As measured, unstrained LaCuOSe (P4/nmm) has a volume of 18.19 Å³/atom (diffraction). According to PBEsol, LaCuOSe in P4/nmm (+2% biaxial strain in the (001) plane) has an atomic volume of 18 Å^3/atom. In the lab, ZnSiN2 (Pna21) shows a = 5.246, b = 6.28, c = 5.022 Å (powder XRD, on the paper's own axes). According to PBEsol, orthorhombic ZnSiN$_2$ has a density of 4.905 g cm⁻³, a mean distance to the closest neighbouring atom of 1.815 angstrom, an a-axis lattice constant of 5.240 angstrom, a lattice parameter b of 6.241 angstrom, a c-axis lattice parameter of 5.029 angstrom and a mean distance between the silicon site and the 4 closest atoms of 1.751 angstrom. According to PBEsol, Cr$_3$Hf$_2$ZrN$_6$ in Amm2 (+3% shear strain between [010] and [100]) has a theoretical energy band gap of 0.0 eV. At the r2SCAN+rVV10 level, VPtSe4 in P2/m (at 1 GPa) shows an electronic DOS in a window of about ±0.2 eV centered on the Fermi energy of 0.488 states/eV per atom, a spin polarisation near the Fermi level of 51.61 % and a maximum local spin moment of 1.571 Bohr magnetons. At the PBEsol level, KBiZr2O6 in P4/mmm shows a CBM effective mass of 0.43 m_e. At the PW91 level, LiBeP in P4/nmm shows a theoretical energy band gap of 1.2 eV. According to HSE06@PBE, Cd$_2$ZnSeTe$_2$ in Imm2 has a theoretical energy band gap of 1.3 eV. According to PBEsol, NaCrO$_2$ in C2/m (+3% biaxial strain in the (001) plane) has an a-axis lattice constant of 5.197 angstrom, a lattice parameter b of 3.070 angstrom, a c-axis lattice parameter of 5.512 angstrom, a density of 4.265 g cm⁻³, a mean distance to the closest neighbouring atom of 2.105 angstrom and a minimum first-shell coordination distance d$_{min}$ of Na of 2.355 angstrom.